Calculated properties

[DFT-r2SCAN] SrFe2As2 (I4/mmm): volume = 20 Å³/atom; vs measured: volume = 19.04 Å³/atom (diffraction)
[DFT-r2SCAN] CoCr3S6 (R-3): largest atomic moment = 2.62 μB, magnetisation = 0.21 T, lead of parallel spins over the best other order = -22 meV per magnetic atom
[DFT-PBE] Au4Mn (I4/m, tetragonal): volume = 17 Å³/atom
[DFT-r2SCAN] Pt4Ti3Sb4 (Amm2, orthorhombic): net magnetic moment = 0.0 μB/atom
[r2SCAN+D4] NO3Cl (P21, monoclinic): calculated band gap = 3.5 eV
[DFT-r2SCAN] Ta2LaLi2O7 (I4/mmm, tetragonal): shear modulus = 73 GPa, Young's modulus = 180 GPa
[DFT-r2SCAN] ReMn3O6 (R3, rhombohedral): density = 6.74 g/cm³
[DFT (LDA)] RhSrH7 (P2/c, monoclinic): volume = 9 Å³/atom
[DFT-r2SCAN] NbBO4 (I41/amd, tetragonal): shear modulus = 158 GPa, Young's modulus = 399 GPa
[DFT-HSE06] wurtzite CuCl: calculated band gap = 2.5 eV; vs measured: CuCl (γ, cubic): band gap = 3.4 eV (direct, at low temperature)
[PBE+U] Tl2MnF6 (F-43m): volume = 18 Å³/atom
[LDA against the same structure] BeLi2O2 (Iba2, orthorhombic), compare: structure: energy in LDA above the lower structure in its try's report = 41 meV per atom